tantalum niobium silicide Ta2NbSi6 (space group #21), ε_[010] = +2.4%, uniaxial
functional: PET-MAD-S 1.6 (machine-learned potential)
volume: 15 Å3/atom

SnGe2Se3 (space group C2/m), at 1.5 GPa
functional: DFT-PBE
volume: 24 Å3/atom

ordered Ge0.75Si0.25 (space group #156), -3% (0001) biaxial strain
functional: PW91
volume: 22 Å3/atom

α-quartz germanium(IV) oxide (space group #154)
functional: rigid-ion Morse (force field)
volume: 17 Å3/atom
experiment: volume 13.54 Å³/atom (298 K, diffraction)